DFT results

Q: What does r2SCAN give for HfZrC2 (P4/mmm)?
A: The DOS within ~0.4 eV of EF is 0.136 states/eV per atom.

Q: What does HSE06@PBE give for a 2D sheet of SnPt2S2Se4 (C2) (1 layer thick)?
A: The ionization potential (IP) is 6.5 eV.

Q: What does PBE give for Fe (Fm-3m) (remark: doubtful)?
A: The volume per atom is 10 Å³ per atom.
When Fe (Im-3m) is measured, the volume is 11.64 Å³/atom (10 K, diffraction).

Q: What does r2SCAN+rVV10 give for a 2D sheet of berndtite (SnS2) (P-3m1) (4 ML)?
A: The theoretical direct gap Eg,dir is 2.085 eV.
In experiments on bulk SnS2 (CdI2 type, P-3m1), the smallest direct gap is 2.88 eV (single crystal, forbidden direct transitions, optical absorption).

Task: estimate the PBEsol result for Fe8SeSTe6 (Amm2) (remark: doubtful: it includes the strain energy of another functional's geometry).
Answer: alloy formation enthalpy from the I4mm parent compounds Fe4STe3 and Fe4SeTe3 2.123 meV atom⁻¹

Q: What does HSE06 give for Zn9Te8Cl (Cm) (close pair)?
A: The theoretical largest gap near EF is 2.495 eV and the theoretical E_LUMO − E_HOMO is 2.495 eV.

Task: estimate the PBEsol result for a neutral Si vacancy (V_Si) in rutile-type SiO2 (biaxially strained by +1.5% in the (001) plane, cell of 24 atoms) (remark: doubtful: the moment doesn't fit the electron count, so bands are partly filled on this k-mesh).
Answer: total magnetic moment per cell 3 Bohr magnetons and largest atomic spin magnetic moment 0.426 Bohr magnetons

Q: What does SevenNet-l3i5 (machine-learned potential) give for MnFe2 (P-3m1)?
A: The volume per atom is 11 Å³ per atom.

Task: estimate the PBEsol result for Cs2SnClI5 (I4mm).
Answer: volume per atom 42 Å³ per atom

Task: estimate the MACE-MPA-0 (machine-learned potential) result for PdPt5Ga2 (I4/mmm) (remark: doubtful: the cell and its end members may not have kept one structure).
Answer: alloy formation enthalpy from the Pm-3m parent compounds Pt3Ga and Pd3Ga -6.511 meV atom⁻¹

Task: estimate the PBE result for P replacing C (P_C) in Ti3AlC2 (P6_3/mmc) (25% P-doped).
Answer: DOS within ~0.4 eV of EF 0.486 states/eV per atom

Task: estimate the LDA result for Si replacing Ga (Si_Ga) in GaAlN2 (P3m1) (substituted fraction x = 1/9).
Answer: substitutional energy 0.7 eV

Q: What does r2SCAN give for the (11-20) surface of TiTaAlC (P-3m1) (6.2 Å film)?
A: The DOS within ~0.2 eV of EF is 0.514 states/eV per atom.

Q: What does LAK give for a 2D sheet of PdSeO3 (P2_1/m) (2 ML)?
A: The ionization potential (IP) is 5.5 eV.

Q: What does r2SCAN+D3(BJ) give for As replacing S (As_S) (site 2 of 3) in Cd4S3Te (P3m1) (substituted fraction x = 1/12) (remark: doubtful: the moment doesn't fit the electron count, so bands are partly filled on this k-mesh)?
A: The total magnetic moment per cell is 0.501 Bohr magnetons and the largest atomic spin magnetic moment is 0.060 Bohr magnetons.

Task: estimate the SevenNet-l3i5 (machine-learned potential) result for a LaNi2P2(100) slab (I4/mmm) (4.0 Å thick film).
Answer: E_surf 1.0 J/m^2

Task: estimate the PBE result for the (100) surface of MnCoB2 (Pmn21) (9.1 Å film).
Answer: vacuum work function 5.0 eV

Q: What does r2SCAN give for a pyrite-type RuS2(001) slab (Pa-3) (8.4 Å thick film)?
A: The E_surf is 1.3 J/m^2.

Q: What does r2SCAN give for a K2Au2GeSe4(001) slab (Fddd) (11.8 Å thick film) (remark: doubtful: it includes the strain energy of another functional's geometry)?
A: The E_surf is 0.2 J/m^2.

Task: estimate the vdW-DF2 result for O replacing F (O_F) (site 3 of 3) in Ba2HF3 (R3m) (substituted fraction x = 1/12).
Answer: total magnetic moment per cell 1 Bohr magnetons and largest atomic spin magnetic moment 0.552 Bohr magnetons

Q: What does LDA give for Cs3RbO2 (R-3m)?
A: The formation energy from the elements is -1.1 eV/atom.

Q: What does r2SCAN+rVV10 give for a neutral Ti vacancy (V_Ti) (site 2 of 2) in Ti4MoN5 (C2/m) (30 atoms per supercell)?
A: The DOS within ~0.4 eV of EF is 0.326 states/eV per atom.

Q: What does PBEsol give for ε-Fe2N-type W2C?
A: The DOS within ~0.4 eV of EF is 0.574 states/eV per atom.

Q: What does LDA give for a Li3GaAl2O6(100) slab (C2/m) (4.3 Å thick film) (remark: doubtful: it includes the strain energy of another functional's geometry)?
A: The E_surf is 2.4 J/m^2.

Task: estimate the PBEsol result for B2 ZrRu (Pm-3m).
Answer: formation energy from the elements -0.6 eV/atom
When it is measured, the formation enthalpy is -150 kJ/mol (calorimetry).

Task: estimate the LDA result for a 2D sheet of BN (Fmm2) (5 ML).
Answer: electron affinity χ 2.0 eV
When BN (cubic, F-43m) is measured, the electron affinity is -0.3 eV.

Q: What does PBE give for the (110) surface of Ru3Ni (Pmmm) (4.3 Å film) (remark: doubtful: it includes the strain energy of another functional's geometry)?
A: The E_surf is 2.1 J/m^2.

Q: What does PBE give for the (001) surface of rock-salt RbF (Fm-3m) (8.6 Å film)?
A: The E_surf is 0.1 J/m^2.

Q: What does LDA give for a 2D sheet of beta-Nb3Br8 (2 ML)?
A: The electron affinity χ is 4.5 eV.

Task: estimate the SevenNet-l3i5 (machine-learned potential) result for a wurtzite CdSe(11-20) slab (4.3 Å thick film).
Answer: E_surf 0.2 J/m^2

Task: estimate the PBE result for a CdZnTe2(11-20) slab (P3m1) (4.4 Å thick film).
Answer: ionization potential (IP) 5.5 eV

Task: estimate the optB88-vdW result for Pb substituting for Al in AlN (Fm-3m) (1 in 27).
Answer: theoretical E_LUMO − E_HOMO 0.000 eV